- ZnSiSe3 [R3c], on the lattice of ZnSiS3: MACE-MPA-0 (machine-learned potential) B<sub>0</sub> 157 GPa
- trigonal NbS<sub>2</sub> (niobium(IV) sulfide) [P-3m1]: GFN1-xTB (tight binding) B<sub>0</sub> 79 GPa [expt.: NbS2 (3-layer polytype, R3m): bulk modulus 57 GPa (powder X-ray diffraction in a diamond anvil cell to 14 GPa)]
- tetragonal CHfNZr [P4/mmm]: SevenNet-l3i5 (machine-learned potential) B<sub>0</sub> 256 GPa
- TaIr [P4/mmm]: PET-OMat-S (machine-learned potential) B<sub>0</sub> 261 GPa
- L12 Fe<sub>3</sub>Pt: GGA-PBE B<sub>0</sub> 170 GPa
- cubic LiScSn [F-43m]: PET-MAD-S 1.6 (machine-learned potential) B<sub>0</sub> 53 GPa
- orthorhombic B<sub>3</sub>NP<sub>2</sub> [Cmc2<sub>1</sub>]: SevenNet-l3i5 (machine-learned potential) (remark: doubtful: it relaxed to a cell whose proportions differ from the given one's by over 8%) B<sub>0</sub> 177 GPa
- trigonal Hf<sub>2</sub>N<sub>6</sub>NbZr<sub>3</sub> [P3m1]: PET-OMat-S (machine-learned potential) B<sub>0</sub> 247 GPa
- trigonal Sb<sub>2</sub>S<sub>3</sub> (diantimony trisulfide) [P-3m1]: PET-OMat-S+D3(BJ) (machine-learned potential) B<sub>0</sub> 39 GPa [expt.: Sb2S3 (Pnma): bulk modulus 26.9 GPa (pressure-volume equation of state)]
- Cu2ZnSnO4 [P-3m1]: MACE-MPA-0 (machine-learned potential) B<sub>0</sub> 114 GPa
- hexagonal BInNP [P-6m2]: PET-OMAD-S+D3(BJ) (machine-learned potential) B<sub>0</sub> 85 GPa
- ZrW2HfSi4 [Pm]: SevenNet-l3i5 (machine-learned potential) (remark: doubtful: it relaxed to a cell whose proportions differ from the given one's by over 8%) B<sub>0</sub> 200 GPa
- trigonal C<sub>3</sub>MoSi<sub>2</sub> [P3m1]: PET-MAD-S 1.6 (machine-learned potential) B<sub>0</sub> 211 GPa
- WCrP4 [Cm]: MACE-MPA-0 (machine-learned potential) B<sub>0</sub> 156 GPa
- trigonal Al<sub>2</sub>NP [P3m1]: PET-OMat-S (machine-learned potential) B<sub>0</sub> 114 GPa
- monoclinic B<sub>7</sub>CCrMn [Pm]: MACE-MPA-0 (machine-learned potential) B<sub>0</sub> 281 GPa
- rhombohedral AlBiO<sub>6</sub>Sc<sub>2</sub> [R3]: MACE-MPA-0 (machine-learned potential) B<sub>0</sub> 142 GPa
- W3Mo5 [C2]: EAM (force field) B<sub>0</sub> 285 GPa
- monoclinic Pb<sub>2</sub>SSe [C2/m]: PET-OMat-S (machine-learned potential) B<sub>0</sub> 49 GPa
- trigonal HfN<sub>3</sub>VZr [P3m1]: PET-OMat-S (machine-learned potential) B<sub>0</sub> 233 GPa
- Y2OTe2 [P-6m2]: GGA-PBE B<sub>0</sub> 59 GPa
- monoclinic CoGePtSi [P2<sub>1</sub>]: PET-OMat-S (machine-learned potential) B<sub>0</sub> 162 GPa
- cubic Mg<sub>7</sub>Ta [Fm-3m]: GGA-PBE B<sub>0</sub> 53 GPa
- trigonal MgSiN<sub>2</sub> (magnesium silicon nitride) [P3m1]: GGA-PBE B<sub>0</sub> 150 GPa [expt.: MgSiN2 (Pna21): bulk modulus 184 GPa (powder)]